Simulation summary

According to PBEsol+D3(BJ), a 2D slab of tetragonal CGe2O2 in I-4m2 (number of layers: 2) has an E_vac − E_VBM of 7.46 eV.
According to r2SCAN+D4, the (11-20) facet of trigonal Cd3S2Se in P-3m1 (t_film = 7.7 Å) has an E_vac − E_VBM of 5.35 eV.
At the HSE level, the (110) facet of zinc-blende BP (t_film = 11.2 Å) shows an E_vac − E_VBM of 6.08 eV.
According to DFT-LDA, a 2D slab of monoclinic MoS5SeW2 in Cm (1-layer) (remark: doubtful) has an E_vac − E_VBM of 6.05 eV.
According to HSE06@PBE, a thin film exposing the (010) face of BaS2Sn (approximately 12 Å thick) has an E_vac − E_VBM of 4.11 eV.
According to HSE06+D3(BJ), the (11-20) facet of rhombohedral ordered GaP0.2As0.8 in R3m (t_film = 6.0 Å) has an E_vac − E_VBM of 5.48 eV.
At the GGA-PBEsol level, the (100) facet of orthorhombic ordered In0.5Al0.5N in Pna2_1 (t_film = 8.6 Å) shows an E_vac − E_VBM of 5.38 eV.
At the GGA-PBEsol level, the (110) facet of rutile O2Ti in P4_2/mnm (t_film = 6.5 Å) shows an E_vac − E_VBM of 7.53 eV. As measured, it has an ionisation energy of 8.2 eV ((110) face).
According to DFT-LDA, the (11-20) facet of rhombohedral ordered Si0.5Ge0.5 in R-3m (7.9-Å-thick slab passivated with hydrogen) has an E_vac − E_VBM of 4.70 eV.
At the GGA-PBEsol level, the (010) surface of GeSnO4 in Cmmm (13.1 Å film) shows an E_vac − E_VBM of 7.48 eV.
According to GGA-PBEsol, the (100) facet of tetragonal ordered SrHf0.5Ti0.5O3 in I4/m (t_film = 8.4 Å) has an E_vac − E_VBM of 6.16 eV.
According to rev-vdW-DF2, a 2D slab of orthorhombic O4SSn in Pnma (number of layers: 2) has an E_vac − E_VBM of 8.29 eV.
According to GGA-PBE, a 2D slab of Al2Cl5F (remark: doubtful) has an E_vac − E_VBM of 7.76 eV.
At the GGA-PBEsol level, the (11-20) facet of trigonal ordered GaP0.5As0.5 in P3m1 (t_film = 5.9 Å) shows an E_vac − E_VBM of 5.47 eV.
According to PBEsol+U, a (10-10) film of ZnS (about 10 Å thick) has an E_vac − E_VBM of 6.26 eV.
According to PBE+D3, the (10-10) facet of trigonal MgO6Zn5 in P31m (t_film = 4.9 Å) has an E_vac − E_VBM of 6.22 eV.
According to HSE, a neutral vacant W site in a sheet of Se2W (36 atoms per supercell) (remark: doubtful) has an E_vac − E_VBM of 5.23 eV.
According to HSE06@PBE, the (11-20) facet of trigonal ordered Cd0.5Zn0.5Te in P3m1 (t_film = 4.5 Å) has an E_vac − E_VBM of 6.12 eV.
According to r2SCAN+rVV10, the (11-20) facet of rhombohedral ordered Ga0.25Al0.75As0.25Sb0.75 in R3m (t_film = 4.3 Å) has an E_vac − E_VBM of 5.41 eV.
According to HSEsol, a 2D slab of CdCl2-type Cl2Mn (number of layers: 2) (remark: not the ground state) has an E_vac − E_VBM of 7.77 eV.
According to HSE, the (001) facet of monoclinic GeN2OSi in P2_1 (t_film = 19.2 Å) has an E_vac − E_VBM of 7.43 eV.
At the GGA-PBE level, the (110) facet of tetragonal GeSe2 in I-42d (t_film = 10.7 Å) shows an E_vac − E_VBM of 6.12 eV.
At the r²SCAN level, a 2D slab of orthorhombic Br2Pb in Cmce (number of layers: 2) shows an E_vac − E_VBM of 7.23 eV.
At the PBE+D3(BJ) level, a sheet of InGaS2 in R3m (1 layer) (remark: doubtful) shows an E_vac − E_VBM of 6.55 eV.
At the DFT-LDA level, the (100) facet of orthorhombic AlAs3Ga2 in Imm2 (t_film = 6.0 Å) shows an E_vac − E_VBM of 5.37 eV.
According to rev-vdW-DF2, the (001) surface of rock-salt PbTe in Fm-3m (16.1 Å film) has an E_vac − E_VBM of 4.71 eV. Experiment gives PbTe (Fm-3m) an ionisation energy of 4.9 eV (photoemission threshold).
According to revPBE+D3(BJ), the (11-20) surface of AlB2N3 in P3m1 (8.2 Å film) has an E_vac − E_VBM of 5.12 eV.
According to GGA-PBEsol, the (110) facet of cubic CsI in Fm-3m (t_film = 8.1 Å) has an E_vac − E_VBM of 5.01 eV. As measured, CsI (Pm-3m) has an ionisation energy of 6.4 eV (photoemission threshold).
At the HSE06@PBE level, a 2D slab of trigonal ordered GaTe0.5Se0.5 in P-3m1 (1-layer) (remark: doubtful) shows an E_vac − E_VBM of 5.80 eV.
According to GGA-PBE, the (110) facet of cubic AsB (t_film = 10.2 Å) has an E_vac − E_VBM of 5.15 eV.
According to r2SCAN+D4, the (11-20) surface of CdBe4S3Se2 in R3m (7.2 Å film) has an E_vac − E_VBM of 6.28 eV.
According to HSE, the (11-20) surface of PbSb2O6 in P-31m (5.4 Å film) has an E_vac − E_VBM of 7.96 eV.